Computed values

ordered Ge₀.₅Si₀.₅O₂(001) (P2₁/c, No. 14), 9.4 Å film
functional: HSE06@PBE
E_vac − E_CBM: 4.07 eV

orthorhombic GeS (Pnma), sheet, 3 layers
functional: HSE06@PBE
E_vac − E_CBM: 3.29 eV
experimental value: GeS (Pnma): electron affinity 4.11 eV (photoemission ionisation energy minus band gap)

wurtzite AlN (P63mc), (10-10) surface, 16.3 Å film
functional: optB86b-vdW
E_vac − E_CBM: 3.07 eV
experimental value: AlN (wurtzite, P63mc): electron affinity 1.9 eV (298 K)

wurtzite BP(112̄0), 4.8 Å film
functional: LAK
E_vac − E_CBM: 5.51 eV

Si₃N₄, (0001)-oriented film, about 7 Å thick, with Sb for the outermost N
functional: HSE06@PBE
E_vac − E_CBM: 3.46 eV

Al₂ScN₃(0001) (P3̄m1, No. 164), 12.7 Å film
functional: HSE
E_vac − E_CBM: 1.29 eV

α-cristobalite SiO2 (P43212), (001) surface, 7.1 Å film
functional: GGA-PBE
E_vac − E_CBM: 4.55 eV
experimental value: SiO2 (phase not stated): electron affinity 0.9 eV

HgZnSeTe (R3m), (11-20) surface, 4.4 Å film
functional: PBE+D4
E_vac − E_CBM: 3.50 eV

InScO₃(112̄0) (R3c, No. 161), 5.4 Å film
functional: LDA
E_vac − E_CBM: 4.09 eV

zinc-blende AlAs(110) (F4̄3m, No. 216), 10.1 Å film
functional: GGA-PBEsol
E_vac − E_CBM: 4.67 eV
experimental value: AlAs (zincblende, F-43m): electron affinity 3.5 eV (298 K)

ordered Hf₀.₅Zr₀.₅O₂(100) (Pmmn, No. 59), 3.6 Å film
functional: GGA-PBE
E_vac − E_CBM: 2.59 eV

ZrHfSr₂O₆(100) (I4/m, No. 87), 5.7 Å film
functional: GGA-PBEsol
E_vac − E_CBM: 1.62 eV

ordered Si₀.₅Ge₀.₅(010) (Imm2, No. 44), 6.5 Å film, hydrogen-capped
functional: GGA-PBEsol
E_vac − E_CBM: 3.86 eV

ReMoS₂Te₂(110) (Imm2, No. 44), 10.2 Å film
functional: GGA-PBE
E_vac − E_CBM: 4.41 eV

SnZrS₄ (P2/m, No. 10), two-dimensional structure, 2 layers
functional: PW91
E_vac − E_CBM: 6.49 eV

1T-HfS2 (P-3m1), sheet, 2 layers
functional: HSE06@PBE
E_vac − E_CBM: 4.81 eV

TaScBa₂S₆(112̄0) (R3̄, No. 148), 3.5 Å film
functional: HSE
E_vac − E_CBM: 4.95 eV

ordered ZnSe₀.₅S₀.₅(112̄0) (P3m1, No. 156), 5.8 Å film
functional: r²SCAN
E_vac − E_CBM: 3.28 eV

ordered SnS₁.₄Se₀.₆ (Cm, No. 8), two-dimensional structure, 1 layer
functional: PBE+D3(BJ)
remark: doubtful
E_vac − E_CBM: 5.22 eV

Si2GeSn (P3m1), (11-20) surface, 8.2 Å film, hydrogen-capped
functional: r²SCAN
E_vac − E_CBM: 3.28 eV

ordered Sb₂Se₁.₅Te₁.₅(010) (C2/m, No. 12), 4.2 Å film
functional: rSCAN
E_vac − E_CBM: 3.70 eV

GeSb2SeTe3 (Cm), sheet, 2 layers
functional: r2SCAN+rVV10
remark: doubtful
E_vac − E_CBM: 4.47 eV

Cd2Zn2SeTe3 (R3m), (11-20) surface, 11.1 Å film
functional: PBE0
E_vac − E_CBM: 3.46 eV

Y2Sc3N5 (C2/m), (100) surface, 14.3 Å film
functional: LDA
E_vac − E_CBM: 2.86 eV